DFT results

K3TaNb2O9 [Cmmm] / HSE06@PBE / computed energy band gap: 3.6 eV
Y2Ni2BiSb [R3m], (11-20) facet, film thickness 6.8 Å / r²SCAN / computed energy band gap: 0.0 eV
ordered ScTa0.5Nb0.5O4 [P2] / r²SCAN / computed energy band gap: 4.2 eV
ferroelectric orthorhombic zirconia, (010) facet, film thickness 15.3 Å / HSE06@PBE / computed energy band gap: 5.1 eV [experiment: bulk ZrO2 (phase not stated): band gap 5.8 eV (indirect)]
TlGaAlP3 [Imm2], (010) facet, film thickness 6.0 Å / HSE06@PBE / computed energy band gap: 1.0 eV
PbSnCl4 [Pmn21] / r2SCAN+rVV10 / computed energy band gap: 3.5 eV
HfTiO4 [I41/amd] / GLLB-SC / computed energy band gap: 6.2 eV [experiment: HfTiO4 (orthorhombic, Pbcn): optical gap 3.42 eV (film, as deposited, indirect allowed transition, XPS Hf:Ti 0.48:0.52, optical absorption)]
ordered Mg0.5Zn0.5HfO3 [R3] / HSE06@PBE / computed energy band gap: 5.8 eV
HfSnGeSiO8 [Imm2] / HSE / computed energy band gap: 3.8 eV
GaAlNP [P3m1], (11-20) facet, film thickness 7.0 Å / r²SCAN / computed energy band gap: 1.5 eV
ordered ZnSe0.75S0.25 [P-43m] / GGA-PBEsol / computed energy band gap: 1.4 eV
ScInAl2N4 [P3m1], (11-20) surface, 8.3 Å film / r2SCAN+D3(BJ) / computed energy band gap: 1.7 eV
cadmium stannate [Pbam], (010) facet, film thickness 14.9 Å / HSE06@PBE / computed energy band gap: 1.9 eV
germanium diselenide [I-42d] / HSEsol / computed energy band gap: 2.4 eV [experiment: GeSe2 (P21/c): band gap 2.74 eV (at an unstated temperature)]
ordered ThSi0.5Ge0.5O4 [I-4m2] / r2SCAN+D3(BJ) / computed energy band gap: 5.2 eV
ordered AlP0.25Sb0.75 [Pmm2] / HSE06@PBE / computed energy band gap: 1.2 eV
CuAl6 [C2/m] / GGA-PBEsol / computed energy band gap: 0.0 eV
corundum-type gallium oxide / HSE06@PBE / computed energy band gap: 4.0 eV [experiment: band gap 5.1 eV (α, corundum)]
InScO3 [C2/m], (001) surface, 6.6 Å film / GGA-PBE / computed energy band gap: 2.5 eV
wolframite-type scandium tantalate [P2/c], (001) facet, film thickness 7.7 Å / GGA-PBEsol / computed energy band gap: 3.0 eV
3R-MoS2 [R3m], sheet, 1 layer / GLLB-SC / computed energy band gap: 2.4 eV
HfWO4 [Cmmm], (010) facet, film thickness 14.0 Å / GGA-PBE / computed energy band gap: 0.0 eV
Si2GeN4 [P2_1/m] / GLLB-SC / computed energy band gap: 6.0 eV
GeBiSbTe4 [R3m], sheet, 1 layer / rev-vdW-DF2 / computed energy band gap: 0.9 eV [experiment: bulk GeBiSbTe4 (trigonal, R-3m): band gap 0.2 eV]